First-principles data

DFT (r2SCAN) run on Fe4SbB3O10 (space group Cm) finished: magnetic moment = 0.00 Bohr magnetons per atom
DFT (PBE) run on PrZn5 (space group P6/mmm) finished: DOS spin polarization near E_F = 66.65 %, max. atomic spin moment m_s = 2.070 μB
optB88-vdW run on sudovikovite (platinum diselenide) finished: frequency of the lowest Γ-point optical mode (negative values denote imaginary frequencies) = 162.3 cm^-1
DFT (LDA) run on Ge7Si5 (space group P3m1), -3% biaxial strain in the (10-10) plane finished: computed E_gap = 0.00 eV
DFT (PBE) run on tetragonal niobium phosphide (NbP) (space group I41md), +1% biaxial strain in the (001) plane finished: frequency of the lowest Γ-point optical mode (negative values denote imaginary frequencies) = 177.0 cm^-1
MACE-MPA-0 (machine-learned potential) run on tetragonal gold dioxide (AuO2) (space group P42/mnm) finished: volume = 12.3 A^3/atom
DFT (LDA) run on cubic indium(III) fluoride (InF3) (space group Pm-3m) finished: volume = 17.4 A^3/atom; vs lab value: InF3 (R-3c): volume 15.19 Å³/atom (diffraction)
DFT (PBEsol) run on rhombohedral Fe2PI (space group R-3m) finished: volume = 15.4 A^3/atom